formula & space group & case & experiment & method & volume [Å3/atom] \\
\hline
NaSb & P6$_{3}$/mmc & atoms initially in the NiAs-type arrangement & NaSb (P21/c): volume = 29.80 Å³/atom (diffraction) & PBE & 29.3 \\
IrRu & R-3m & - & - & PBE & 14.1 \\
ordered In$_{0.5}$Al$_{0.5}$P$_{0.5}$As$_{0.5}$ & R3m & under biaxial strain of +1% in the (0001) plane & - & PBEsol+D3(BJ) & 23.7 \\
CuAu-ordered GaAs$_{0.5}$Sb$_{0.5}$ & P$\bar{4}$m2 & - & - & r2SCAN+D4 & 25.4 \\
AgAsO$_{2}$ & C2 & [001] axis strained uniaxially by +0.5% & - & PW91 & 17.5 \\
HfO$_{2}$ & Pa$\bar{3}$ & - & HfO2 (P21/c): volume = 11.53 Å³/atom (diffraction) & RPBE & 12.0 \\
PtZrGe & F$\bar{4}$3m & pressure: 4 GPa & PtZrGe (Pnma) at ambient pressure: volume = 16.91 Å³/atom (295 K, diffraction) & PBEsol & 18.8 \\
Mo$_{2}$NbTi & Imm2 & under biaxial strain of +1.6% in the (001) plane & - & PET-OMat-S (machine-learned potential) & 16.7 \\
ordered Si$_{0.5}$Sn$_{0.5}$ & Fm$\bar{3}$m & - & - & r2SCAN & 22.2 \\
W$_{2}$InCuO$_{8}$ & P2 & - & W2InCuO8 (C2/c): volume = 11.68 Å³/atom (diffraction) & PET-OMAD-S+D3(BJ) (machine-learned potential) & 11.3 \\
PdTe$_{2}$ & Pa$\bar{3}$ & - & PdTe2 (P-3m1): volume = 23.90 Å³/atom (113 K, diffraction) & LDA & 23.5 \\
ScBiSe$_{2}$Te & R3m & - & - & LDA & 26.6 \\
TiMo3Fe8 & P3m1 & -1% uniaxial strain along [0001] & - & EAM (force field) & 13.1 \\
ordered In$_{0.5}$Ga$_{0.25}$Al$_{0.25}$O & P312 & - & - & MACE-MPA-0 (machine-learned potential) & 12.9 \\
ordered TiS$_{0.5}$Se$_{1.5}$ & P3m1 & - & - & PBE+D3(BJ) & 19.9 \\
NbBiK$_{4}$Cl$_{12}$ & R$\bar{3}$m & - & - & PBEsol & 29.7 \\
AlBAs2 & P-6m2 & - & - & PBE+D3 & 23.5 \\
ordered Zr$_{0.5}$Ti$_{0.5}$O$_{2}$ & Cmmm & under biaxial strain of -2.4% in the (100) plane & - & optB88-vdW & 11.4 \\
Sb2Te3 & R-3m & +0.5% biaxial strain in the (0001) plane & unstrained Sb2Te3 (R-3m): volume = 31.24 Å³/atom (diffraction) & PET-MAD-S 1.6+D3(BJ) (machine-learned potential) & 33.0 \\
MoHfS$_{3}$Te & P3m1 & under biaxial strain of -1% in the (0001) plane & - & rev-vdW-DF2 & 21.0 \\
tetragonal RuSrO$_{3}$ & I4/mcm & [100] axis strained uniaxially by +1.2% & unstrained RuSrO3 (Pnma): volume = 12.08 Å³/atom (diffraction) & r2SCAN & 12.2 \\
rock-salt SnSe & Fm-3m & - & volume = 27.27 Å³/atom (diffraction) & r2SCAN & 27.2 \\
cubic BaF$_{2}$ & - & under biaxial strain of -3% in the (110) plane & unstrained BaF2 (Fm-3m): volume = 19.86 Å³/atom (diffraction) & PW91 & 19.7 \\
Ge$_{2}$CO$_{2}$ & I$\bar{4}$m2 & under biaxial strain of -1% in the (001) plane & - & PBE+D3 & 12.3 \\
CrHfN$_{2}$ & P$\bar{6}$m2 & - & - & PBEsol & 9.8 \\
Mo$_{3}$TaCN & Cm & under biaxial strain of +2.25% in the (001) plane & - & r2SCAN & 12.8 \\
Hf3TiB4 & Cmmm & at 9 GPa & - & r2SCAN & 12.8 \\
AlGa3O6 & Cm & +0.75% biaxial strain in the (001) plane & - & PBEsol & 10.3 \\
HfPbCO & P3m1 & pressure: 1.5 GPa & - & rev-vdW-DF2 & 18.3 \\
1T-NiTe$_{2}$ & P$\bar{3}$m1 & - & volume = 22.94 Å³/atom (diffraction) & WC & 22.1 \\
GeSb$_{2}$SeTe$_{3}$ & Imm2 & pressure: 1 GPa & - & PBEsol & 29.2 \\
AlBiLa$_{2}$O$_{6}$ & R$\bar{3}$ & - & - & PBE & 14.1 \\